Calculated properties

[WC] Ga2AlAsSb2 (I-4m2, #119), -3% uniaxial strain along [110]: calculated E_g = 0.0 eV
[r²SCAN-L] AgAcPH (P4/nmm, #129), +1.2% shear strain between [100] and [001]: calculated E_g = 0.3 eV
[MS-PBEl] LaYSbSe (P2/m, #10): calculated E_g = 0.0 eV
[r2SCAN] Pb2MgSnSe4 (P2/m, #10), +2.25% uniaxial strain along [010] (remark: doubtful: the gap is so narrow that the bands may be crossed or inverted): calculated E_g = 0.1 eV
[HISS] CdZn2Se3 (Imm2, #44), at 4 GPa: calculated E_g = 2.6 eV
[evGW0@r²SCAN] InAlPAs (Pmm2), -0.75% uniaxial strain along [001]: calculated E_g = 1.7 eV
[HSE06] Bi2OS2 (Cmc2_1, #36): calculated E_g = 2.0 eV; vs measured: Bi2OS2 (tetragonal layered, CeOBiS2 type, P4/nmm): band gap = 0.99 eV (powder, diffuse reflectance)
[PBEsol+SOC] β-SnTe, +2% biaxial strain in the (111) plane: calculated E_g = 0.0 eV; vs measured: unstrained SnTe (Fm-3m): band gap = 0.18 eV
[BLYP] PbVO2H (P4/mmm, #123) (remark: not the ground state): calculated E_g = 0.0 eV
[HSE06] La2Mn2O3Te2 (Immm, #71): calculated E_g = 2.3 eV
[LDA] InGa3SbAs3 (Amm2, #38), at 0.5 GPa: calculated E_g = 0.0 eV
[vdW-DF2] Sn3MgSSe3 (R3m, #160), on the lattice of Sn3CdSSe3 (remark: doubtful: it relaxed to a cell whose proportions differ from the given one's by over 8%): calculated E_g = 0.7 eV
[PBEsol] PtTe (P4_2/mmc, #131): calculated E_g = 0.0 eV; vs measured: PtTe (orthorhombic): band gap = 0 eV (a metal, no gap)
[r²SCAN+SOC] CsKLi2ZrTe4 (P2, #3), on the lattice of CsKLi2ZrSe4: calculated E_g = 1.6 eV
[r²SCAN0] Ga2O3 (P63/mmc): calculated E_g = 5.1 eV; vs measured: Ga2O3 (C2/m): band gap = 4.8 eV
[PBEsol] MgGa2Se2Te2 (C2): calculated E_g = 1.5 eV
[HSE06] LuAuO (P4/nmm, #129), on the lattice of LaAuO: calculated E_g = 0.0 eV
[r²SCAN+SOC] D03-ordered Fe3Al, +3.6% biaxial strain in the (111) plane, other dimensions held: calculated E_g = 0.0 eV; vs measured: unstrained Fe3Al (Fm-3m): band gap = 0 eV (metallic, no gap)
[HSE06] Ga3AlN3Sb (Cm, #8), +2.4% biaxial strain in the (001) plane: calculated E_g = 0.3 eV
[LDA] Cu2As (Immm, #71): calculated E_g = 0.0 eV
[r²SCAN+D3(BJ)] TlIn3H4O4 (P1, #1): calculated E_g = 0.5 eV
[PBEsol+D3] Li2Mg2SbP (P4mm, #99): calculated E_g = 0.7 eV
[LAK] ZnAl4As4Se (R3m, #160): calculated E_g = 2.2 eV
[r²SCANh] Cs2TlVSe4 (I-42m, #121), -1.5% uniaxial strain along [110]: calculated E_g = 2.5 eV
[HSE12] YLuV2Se8 (I-4, #82), +1.5% biaxial strain in the (001) plane, other dimensions held: calculated E_g = 1.2 eV
[SCAN0] RbK3Na4S4 (I4mm, #107): calculated E_g = 4.5 eV
[HSE06] cubic CdSe (F-43m, #216), -1.5% uniaxial strain along [111]: calculated E_g = 1.5 eV; vs measured: unstrained CdSe (zincblende, F-43m): band gap = 1.7 eV (300 K)
[HSE12s] AgCuHgSnTe4 (I-4, #82), at 8 GPa: calculated E_g = 0.5 eV
[N12-SX] VInAsF6 (P3, #143): calculated E_g = 2.8 eV
[HSE06] BaAl2O4 (P6_322, #182), -1.5% uniaxial strain along [0001]: calculated E_g = 5.6 eV; vs measured: BaAl2O4 (P63): optical gap = 6.5 eV (roughly, at 10 K, by ultraviolet excitation spectroscopy, on a powder)
[HSE06+D3(BJ)] NbSn3S8 (P-3m1, #164), at 2 GPa: calculated E_g = 0.0 eV
[r²SCAN+rVV10] Ba2ZrTaO6 (Fm-3m, #225): calculated E_g = 0.0 eV